{"compound": "Cd(SH)2", "space_group": "P-1", "method": "r²SCAN+rVV10", "atomic volume [Å³/atom]": 18}
{"compound": "La10NiSb5", "space_group": "Pmc21", "method": "r²SCAN+rVV10", "atomic volume [Å³/atom]": 32}
{"compound": "La2MgCrO6", "space_group": "P-1", "method": "r²SCAN+U", "atomic volume [Å³/atom]": 12}
{"compound": "La2PtCu3As4", "space_group": "P-4m2", "method": "r2SCAN meta-GGA", "atomic volume [Å³/atom]": 19}
{"compound": "HfPd4Au5", "space_group": "P-1", "method": "r2SCAN meta-GGA", "atomic volume [Å³/atom]": 17}
{"compound": "TaNbPd", "space_group": "P4/nmm", "method": "r2SCAN meta-GGA", "atomic volume [Å³/atom]": 17}
{"compound": "LiCuPu2O2Se2", "space_group": "P-4m2", "method": "r2SCAN meta-GGA", "atomic volume [Å³/atom]": 17}
{"compound": "Sc5Ge2Sb2", "space_group": "Cmce", "method": "r2SCAN meta-GGA", "atomic volume [Å³/atom]": 22}
{"compound": "Sr4SbSe2Cl", "space_group": "I4/mmm", "method": "r²SCAN+rVV10", "atomic volume [Å³/atom]": 32}
{"compound": "RuAg2Zn5", "space_group": "I4/mmm", "method": "r2SCAN meta-GGA", "atomic volume [Å³/atom]": 14}
{"compound": "L21 MgNi2Sn", "experiment": "volume = 14.17 Å³/atom (diffraction)", "method": "r2SCAN meta-GGA", "atomic volume [Å³/atom]": 14}
{"compound": "Hf4Rh5Ir", "space_group": "C2/m", "method": "r2SCAN meta-GGA", "atomic volume [Å³/atom]": 16}
{"compound": "RbPbTbCl6", "space_group": "P-31c", "method": "r²SCAN+rVV10", "atomic volume [Å³/atom]": 34}
{"compound": "Ba2GeSe2S2", "space_group": "P21/m", "method": "r²SCAN+rVV10", "atomic volume [Å³/atom]": 29}
{"compound": "Ca2YbTe3", "space_group": "P-3m1", "method": "r²SCAN+rVV10", "atomic volume [Å³/atom]": 31}
{"compound": "Tl4InBr7", "space_group": "C2/m", "method": "r²SCAN+rVV10", "atomic volume [Å³/atom]": 34}